First-principles data

WTa2Mo6 in P-31m by PET-OMat-S (machine-learned potential) -> Hill-averaged shear modulus GH 101.7 GPa, aggregate Young's modulus Y (VRH) 267.7 GPa, elastic constant C11 376.2 GPa, elastic constant C12 173.2 GPa, elastic constant C13 186.6 GPa, elastic constant C33 346.8 GPa
InAl4Sb2P3 in Cm by SevenNet-l3i5 (machine-learned potential) -> Hill-averaged shear modulus GH 30.09 GPa, aggregate Young's modulus Y (VRH) 77.51 GPa, highest phonon frequency at q = 0 for the cell used in the calculation 387.5 cm^-1, mixing energy relative to InAl4Sb5 and InAl4P5 in the Cm structure 42.71 meV atom⁻¹, VRH Poisson's ratio 0.288, empirical Vickers hardness estimate 4.543 GPa
Mg3ScAg4 in P4/mmm, no. 123 by MACE-MPA-0 (machine-learned potential) -> Hill-averaged shear modulus GH 25.73 GPa, aggregate Young's modulus Y (VRH) 67.42 GPa, elastic constant C11 108.6 GPa, elastic constant C12 23.11 GPa, elastic constant C13 50.71 GPa, elastic constant C33 68.66 GPa
NiAl3 in Pmmm, no. 47 by PET-OMAD-S (machine-learned potential) -> Hill-averaged shear modulus GH 45.38 GPa, aggregate Young's modulus Y (VRH) 120.5 GPa, VRH Poisson's ratio 0.327, polycrystalline P-wave velocity 6.478 km/s, S-wave velocity of the polycrystalline material 3.282 km/s, elastic-constant Debye temperature TD 457.1 K; vs measured: NiAl3 (Pnma): Young's modulus = 143 GPa
BaCaCuAl in R3m, no. 160 by PET-OMat-S (machine-learned potential) -> Hill-averaged shear modulus GH 6.43 GPa, aggregate Young's modulus Y (VRH) 17.22 GPa, elastic constant C11 33.04 GPa, elastic constant C12 17.09 GPa, elastic constant C13 11.29 GPa, elastic constant C33 21.24 GPa
Y6Cd2AlIn3 in I4mm, no. 107 by PET-MAD-S 1.6 (machine-learned potential) -> Hill-averaged shear modulus GH 24.42 GPa, aggregate Young's modulus Y (VRH) 64.28 GPa, elastic constant C11 106.3 GPa, elastic constant C12 17.54 GPa, elastic constant C13 51.85 GPa, elastic constant C33 68.91 GPa
Ta4Al3 in P6/mmm, no. 191 by PET-MAD-S 1.6 (machine-learned potential) -> Hill-averaged shear modulus GH 113.5 GPa, aggregate Young's modulus Y (VRH) 280.0 GPa, elastic constant C11 338.5 GPa, elastic constant C12 123.8 GPa, elastic constant C13 60.10 GPa, elastic constant C33 408.1 GPa
ordered HgSe0.6Te0.4 in R3m, no. 160 by MACE-MPA-0 (machine-learned potential) -> Hill-averaged shear modulus GH 14.02 GPa, aggregate Young's modulus Y (VRH) 37.48 GPa, elastic constant C11 62.69 GPa, elastic constant C12 29.20 GPa, elastic constant C13 24.10 GPa, elastic constant C33 65.02 GPa
Al2TeSeAt2 in P-1, no. 2 by LDA -> Hill-averaged shear modulus GH 6.57 GPa, aggregate Young's modulus Y (VRH) 17.06 GPa, highest phonon frequency at q = 0 for the cell used in the calculation 393.5 cm^-1, mixing energy relative to AlSeAt and AlTeAt in the C2/m structure 3.701 meV atom⁻¹, VRH Poisson's ratio 0.299
Zr2Nb2CN3 in Cmmm, no. 65 by PET-OMat-S (machine-learned potential) -> Hill-averaged shear modulus GH 139.1 GPa, aggregate Young's modulus Y (VRH) 352.1 GPa, VRH Poisson's ratio 0.266, polycrystalline P-wave velocity 7.657 km/s, S-wave velocity of the polycrystalline material 4.324 km/s, elastic-constant Debye temperature TD 629.2 K
rhombohedral Bi in R-3m by PET-OMAD-S (machine-learned potential) -> Hill-averaged shear modulus GH 14.36 GPa, aggregate Young's modulus Y (VRH) 37.79 GPa, elastic constant C11 61.79 GPa, elastic constant C12 24.41 GPa, elastic constant C13 25.74 GPa, elastic constant C33 39.55 GPa; vs measured: shear modulus = 12 GPa (cast), Young's modulus = 32 GPa (rhombohedral), C11 = 62.3 GPa (trigonal, single crystal, 298 K), C12 = 24.52 GPa (290 K, ultrasonic pulse echo overlap), C13 = 24.5 GPa (301 K), C33 = 38.2 GPa (single crystal, 295 K)
Fe3Al2Si in P4/mmm by SevenNet-0 (machine-learned potential) -> Hill-averaged shear modulus GH 60.64 GPa, aggregate Young's modulus Y (VRH) 165.1 GPa, elastic constant C11 265.1 GPa, elastic constant C12 173.1 GPa, elastic constant C13 171.7 GPa, elastic constant C33 226.3 GPa